{"compound": "cobalt gold oxide (CoAu2O2)", "space_group": "P-3m1, #164", "method": "r2SCAN", "net magnetization [μB/atom]": 0.0}
{"compound": "intermetallic Sc2Cu2In", "space_group": "P4/mbm, #127", "method": "r2SCAN", "computed band-gap energy [eV]": 0.0}
{"compound": "intermetallic Sc2Zr3IrPt2", "space_group": "Ama2, #40", "method": "a learned potential, which relaxed it where DFT didn't", "volume from machine-learning force field relaxation without DFT refinement [Å3/atom]": 19.19, "energy of formation from structural optimisation using only a machine-learning force field [eV per atom]": -0.881, "ΔE_hull from MLFF-only structural relaxation [meV/atom]": 36}
{"compound": "NbTe2I2", "space_group": "P-1", "method": "HSE06+D3", "computed band-gap energy [eV]": 0.9}
{"compound": "Cs2PdBr4", "space_group": "I4/mmm", "system": "(101) surface", "method": "r2SCAN+rVV10", "surface energy per unit area [J m-2]": 0.1}
{"compound": "SnGeS2", "space_group": "P2/m", "method": "HSE06", "computed band-gap energy [eV]": 0.7}
{"compound": "CsAu4InS4", "space_group": "P42/nmc", "method": "r2SCAN+rVV10", "enthalpy of formation [eV per atom]": -0.5}
{"compound": "TiC-gated stack of 2.1-nm-thick HfO2 on 0.5-nm-thick SiO2 with 4 N at the second atomic plane and with 3 of the O-plane sites and 4 of the contact-plane sites left empty", "method": "Our DFT code (r2SCAN)", "gate-source threshold voltage [V]": -0.263, "log₁₀ Jg [A/cm²]": -1.61, "effective workfunction [eV]": 3.94}
{"compound": "cesium tantalum selenide (CsTa3Se6)", "space_group": "P31m, #157", "method": "PBE", "atomic volume [Å3/atom]": 31}
{"compound": "Be2GaAsTe2", "space_group": "Imm2, #44", "method": "r2SCAN+rVV10", "net magnetization [μB/atom]": 0.0}
{"compound": "BaTa2O3(AsO4)2", "space_group": "R-3c", "system": "neutral O vacancy, O-rich", "method": "r2SCAN", "energy of formation [eV]": 2.0}
{"compound": "potassium gold sulfide (KAuS)", "space_group": "Cmcm, #63", "system": "(011) face", "method": "r2SCAN+rVV10", "surface energy per unit area [J m-2]": 0.4}
{"compound": "Si: the Si(001) surface with 3 N and 2 H added, structure 4a680c", "method": "Our DFT code (PBEsol)", "E − E_start [eV]": 0.07}
{"compound": "β-PbO", "space_group": "Pbcm", "method": "optB86b-vdW", "net magnetization [μB/atom]": 0.0}
{"compound": "Pt4TlAs4P2", "space_group": "Cc", "method": "r2SCAN", "density [g/cm3]": 10.85, "formation energy with respect to competing phases [meV/atom]": 35, "cohesive energy [eV per atom]": 4.45, "electronic DOS g(EF) [per eV per atom]": 0.30}
{"compound": "lanthanum platinum germanide (LaPtGe3)", "space_group": "I4mm, #107", "method": "r2SCAN", "enthalpy of formation [eV per atom]": -0.8}
{"compound": "La5P4Se", "space_group": "Immm, #71", "system": "(011) face", "method": "r2SCAN+rVV10", "surface energy per unit area [J m-2]": 1.1}
{"compound": "KPb2Cl5", "space_group": "I4/mcm", "method": "r2SCAN+rVV10", "self-trapping energy of the hole polaron [eV]": 0.42, "position of the hole polaron level relative to the valence band edge [eV]": 1.25}
{"compound": "YZr3N5", "space_group": "Cm", "system": "compare: mixture", "method": "LDA against the same mixture", "E(compound) − E(competing-phase mixture) in DFT-LDA [meV/atom]": 58}
{"compound": "Mo2O5Cl2", "space_group": "P-1, #2", "method": "r2SCAN+U+rVV10", "enthalpy of formation [eV per atom]": -1.6}
{"compound": "sodium tin sulfide (Na2SnS2)", "space_group": "Pnma, #62", "system": "hydrogen at an interstitial site", "method": "r2SCAN+rVV10, against HSE06's band edges", "donor level below the CBM [eV]": 1.01, "interstitial hydrogen acceptor energy EA − EV [eV]": 0.93, "distance of the deepest charge transition level from the closer band edge [eV]": 0.93}
{"compound": "1.6-micrometre layer of AlGaAsP containing 1 × 10¹⁵ dopant atoms per cubic centimetre", "method": "VASP (PBE)", "remark": "an upper limit", "log10 of the tunneling current density at breakdown [A/cm²]": -20}
{"compound": "sodium gallium oxide (NaGaO2)", "space_group": "R-3m, #166", "method": "PBEsol", "atomic volume [Å3/atom]": 10, "observed": "NaGaO2 (Pna21): volume 13.12 Å³/atom (diffraction)"}
{"compound": "CdSb2O6", "space_group": "P-31m, #162", "method": "HSE06", "computed minimum direct band gap [eV]": 3.48}